Computed values

calcium iridium silicide (CaIr<sub>3</sub>Si<sub>2</sub>) (P6/mmm, No. 191) | r²SCAN | volume: 16.3 Å³/atom
calcium tin fluoride (CaSn<sub>2</sub>F<sub>6</sub>) (Pnnm, No. 58) | GGA-PBE | volume: 25.7 Å³/atom; vs experiment: CaSn2F6 (P-1): volume = 16.73 Å³/atom (diffraction)
Ba2MnReO6 (R-3m) | r²SCAN | volume: 13.9 Å³/atom
Ta-Mn compound TaMn<sub>2</sub> (Fd-3m, No. 227) | GGA-PBE | volume: 13.2 Å³/atom; vs experiment: TaMn2 (P63/mmc): volume = 13.26 Å³/atom (diffraction)
radium lead molybdenum oxide (Ra<sub>2</sub>PbMoO<sub>6</sub>) (I4/m, No. 87) | r²SCAN | volume: 16.6 Å³/atom
In3AlAs2P2 (Pmc21) | r2SCAN+rVV10 | volume: 25.3 Å³/atom
NbMo2F9 (P-3m1) | r2SCAN+U | volume: 17.5 Å³/atom
LiBeN (Pnma) | r2SCAN+rVV10 | volume: 8.6 Å³/atom; vs experiment: LiBeN (P21/c): volume = 8.58 Å³/atom (diffraction)
barium hexafluoroplumbate (R-3m, No. 166) | PBE0 | volume: 16.1 Å³/atom; vs experiment: volume = 15.08 Å³/atom (diffraction)
KCo2F6 (F-43m) | HSE | volume: 13.9 Å³/atom
FeIrO3 (R3c) | r²SCAN | volume: 10.5 Å³/atom
CrAsO4 (Cm) | r2SCAN+U | volume: 9.6 Å³/atom
antifluorite rubidium telluride (Fm-3m, No. 225) | r2SCAN+rVV10 | volume: 50.7 Å³/atom
Zn2GaAlTe4 (I-42m) | r2SCAN+rVV10 | volume: 31.3 Å³/atom
Cd2PtS4 (Cmmm) | r2SCAN+rVV10 | volume: 21.6 Å³/atom
Z phase (CrNbN), spin polarization neglected | r²SCAN | volume: 11.1 Å³/atom; vs experiment: CrNbN (P4/nmm): volume = 11.36 Å³/atom (diffraction)
NaLi3Cl4 (Pm-3m) | GGA-PBE | volume: 18.8 Å³/atom
lead hafnium fluoride (PbHfF<sub>6</sub>) (Cmme, No. 67) | r²SCAN | volume: 14.0 Å³/atom
titanium iron silicide (Ti<sub>3</sub>Fe<sub>10</sub>Si<sub>7</sub>) (I4/mmm, No. 139) | GGA-PBE | volume: 11.1 Å³/atom
tantalum niobium sulfide (Ta<sub>2</sub>NbS<sub>6</sub>) (P3m1, No. 156) | r2SCAN+rVV10 | volume: 19.6 Å³/atom
Ba<sub>4</sub>P<sub>2</sub>O (I4/mmm, No. 139) | r2SCAN+rVV10 | volume: 31.3 Å³/atom
cesium copper cobalt sulfide (CsCuCoS<sub>2</sub>) (I-4m2, No. 119) | r2SCAN+rVV10 | volume: 21.4 Å³/atom
TlSbO2 (P4mm) | rev-vdW-DF2 | volume: 19.2 Å³/atom
calcium yttrium vanadium oxide (CaY<sub>2</sub>V<sub>2</sub>O<sub>8</sub>) (P-42<sub>1</sub>m, No. 113) | r2SCAN+U | volume: 12.9 Å³/atom
Mg<sub>2</sub>FeGeO<sub>6</sub> (Cc, No. 9) | r²SCAN | volume: 10.9 Å³/atom
platinum indium arsenide (Pt<sub>5</sub>InAs) (P4/mmm, No. 123) | GGA-PBE | volume: 17.1 Å³/atom
sodium vanadium selenide (NaV<sub>3</sub>Se<sub>6</sub>) (Cm, No. 8) | r²SCAN | volume: 23.8 Å³/atom
scandium rhenium oxide (Sc<sub>5</sub>Re<sub>2</sub>O<sub>12</sub>) (C2/m, No. 12) | GGA-PBE | volume: 11.6 Å³/atom
Gd3Pt2AuBi3 (P3m1) | r²SCAN | volume: 26.3 Å³/atom
La-Cu-Tl compound La<sub>2</sub>Cu<sub>2</sub>Tl (P4/mbm, No. 127) | r²SCAN | volume: 24.5 Å³/atom
Li-Ag-Bi compound Li<sub>2</sub>AgBi (F-43m, No. 216) | r2SCAN+rVV10 | volume: 19.3 Å³/atom; vs experiment: volume = 19.10 Å³/atom (diffraction)
RuSi<sub>4</sub>P<sub>4</sub> (Cc, No. 9) | r²SCAN | volume: 17.0 Å³/atom